DFT results

TiGe₂TaO₆ (P4/mmm)
functional: GGA-PBEsol
density of states within about 0.2 eV of the Fermi energy: 0.320 states/eV per atom

TiW₄Ru₅ (P4/mmm), +2.4% equibiaxial strain in (001)
functional: GGA-PBEsol
density of states within about 0.2 eV of the Fermi energy: 0.878 states/eV per atom
mean biaxial stress (tension positive): 9.453 GPa

MnFe₂Ni₃ (P4/mmm)
functional: GGA-PBEsol
density of states within about 0.2 eV of the Fermi energy: 1.016 states/eV per atom
spin polarisation of the electronic states near the Fermi level: 23.58 %
highest spin moment of any atom: 2.473 μB

HfWO₅ (Pm), +3% equibiaxial strain in (100)
functional: GGA-PBEsol
remark: doubtful
density of states within about 0.2 eV of the Fermi energy: 0.082 states/eV per atom
energy difference ΔE with respect to the unstrained lattice: 15.23 meV per atom

ZrTiPt₂Si₄ (Pm), +1.5% equibiaxial strain in (010)
functional: PW91
density of states within about 0.2 eV of the Fermi energy: 0.362 states/eV per atom

1T-tantalum disulfide, -1% [11̄00] uniaxial strain
functional: PBE+D3(BJ)
density of states within about 0.2 eV of the Fermi energy: 0.456 states/eV per atom
mean Fermi velocity ⟨vF⟩: 5.688 10⁵ m/s
energy difference ΔE with respect to the unstrained lattice: 0.965 meV per atom
applied uniaxial stress (σ > 0 for tension): -1.779 GPa

RuMnO₄ (Cmmm)
functional: LDA
remark: doubtful
density of states within about 0.2 eV of the Fermi energy: 0.565 states/eV per atom
spin polarisation of the electronic states near the Fermi level: 10.60 %
highest spin moment of any atom: 2.366 μB

TaNbW2 (P2/m), -1% uniaxial strain along [100]
functional: GGA-PBE
density of states within about 0.2 eV of the Fermi energy: 0.676 states/eV per atom

CoNi₄Al₅ (P4/mmm), -0.5% [100] uniaxial strain
functional: GGA-PBEsol
density of states within about 0.2 eV of the Fermi energy: 0.468 states/eV per atom
energy difference ΔE with respect to the unstrained lattice: 0.104 meV per atom
applied uniaxial stress (σ > 0 for tension): -0.787 GPa

α-titanium
functional: GGA-PBEsol
density of states within about 0.2 eV of the Fermi energy: 1.065 states/eV per atom
mean Fermi velocity ⟨vF⟩: 2.750 10⁵ m/s

TaSiC₂ (P6₃mc)
functional: GGA-PBEsol
density of states within about 0.2 eV of the Fermi energy: 0.356 states/eV per atom

Mg₂AgSn₂ (I4₁/amd), +2.25% equibiaxial strain in (100)
functional: GGA-PBEsol
density of states within about 0.2 eV of the Fermi energy: 0.433 states/eV per atom
mean biaxial stress (tension positive): 1.490 GPa

Ti4Ta2CN (P-3m1)
functional: GGA-PBE
density of states within about 0.2 eV of the Fermi energy: 1.014 states/eV per atom

Pb2TiMoO6 (P4/mmm), on the lattice of Ba2TiMoO6
functional: r²SCAN
density of states within about 0.2 eV of the Fermi energy: 0.286 states/eV per atom

MgAuBi (P4/nmm)
functional: GGA-PBEsol
density of states within about 0.2 eV of the Fermi energy: 0.243 states/eV per atom

NiO (Fm-3m)
functional: GGA-PBEsol
remark: doubtful
density of states within about 0.2 eV of the Fermi energy: 0.908 states/eV per atom
mean Fermi velocity ⟨vF⟩: 4.219 10⁵ m/s
isotropic shear modulus μ (Hill approximation): 50.99 GPa
Hill-averaged Young's modulus: 142.7 GPa
second-order elastic constant C11: 337.6 GPa
second-order elastic constant C12: 184.8 GPa
experimental value: shear modulus 90.77 GPa (single crystal, 298 K), Young's modulus 220 GPa (298 K, fully dense), C11 271 GPa (298 K, ultrasonic), C12 125 GPa (NaCl-type, 296 K)

ordered Ta₁.₅Nb₁.₅C₂ (P3m1)
functional: GGA-PBE
density of states within about 0.2 eV of the Fermi energy: 0.576 states/eV per atom

Ni6SiS2 (I4mm), on the lattice of Ni6SiSe2
functional: r2SCAN+rVV10
density of states within about 0.2 eV of the Fermi energy: 0.608 states/eV per atom

TaMoC₂ (P4/mmm), fixed TaNbC₂ cell
functional: GGA-PBEsol
density of states within about 0.2 eV of the Fermi energy: 0.471 states/eV per atom
mean Fermi velocity ⟨vF⟩: 6.767 10⁵ m/s
isotropic shear modulus μ (Hill approximation): 191.7 GPa
Hill-averaged Young's modulus: 473.5 GPa
second-order elastic constant C11: 538.9 GPa
second-order elastic constant C12: 232.3 GPa

hcp Hf (P63/mmc)
functional: r²SCAN
density of states within about 0.2 eV of the Fermi energy: 0.672 states/eV per atom
mean Fermi velocity ⟨vF⟩: 4.256 10⁵ m/s

Ta4Ge3C (P-43m)
functional: GGA-PBE
density of states within about 0.2 eV of the Fermi energy: 0.532 states/eV per atom

BaCaNb₂O₆ (P4/mmm), uniaxial [100] strain of +2.25%, laterally clamped
functional: GGA-PBEsol
density of states within about 0.2 eV of the Fermi energy: 0.248 states/eV per atom
energy difference ΔE with respect to the unstrained lattice: 6.386 meV per atom
applied uniaxial stress (σ > 0 for tension): 6.795 GPa

WCoCuAl (Pmm2)
functional: GGA-PBEsol
density of states within about 0.2 eV of the Fermi energy: 0.552 states/eV per atom
mean Fermi velocity ⟨vF⟩: 3.659 10⁵ m/s

PdPb₂ (I4/mcm), +0.5% equibiaxial strain in (001)
functional: GGA-PBEsol
density of states within about 0.2 eV of the Fermi energy: 0.484 states/eV per atom
energy difference ΔE with respect to the unstrained lattice: 0.426 meV per atom
mean biaxial stress (tension positive): 0.632 GPa